First-principles data

Al1 Ga4 N5 in R3m, rhombohedral by DFT-LDA → calculated band gap 2.09 eV; vs expt.: Al0.2Ga0.8N (alloy, wurtzite, P63mc): band gap 3.88 eV (film, 295 K, optical transmission)
Cu2SiS3 in Cmc21, -1% biaxial strain in the (001) plane by PBE0-1/3 → calculated band gap 3.82 eV; vs expt.: unstrained Cu2SiS3 (phase not stated): band gap 2.56 eV
Cu2 Mn1 Se4 Si1 in I-42m, tetragonal by r2SCAN meta-GGA → calculated band gap 0.91 eV
Al1 As1 In2 Sb4 in Pm, monoclinic by HSE06 hybrid DFT → calculated band gap 0.00 eV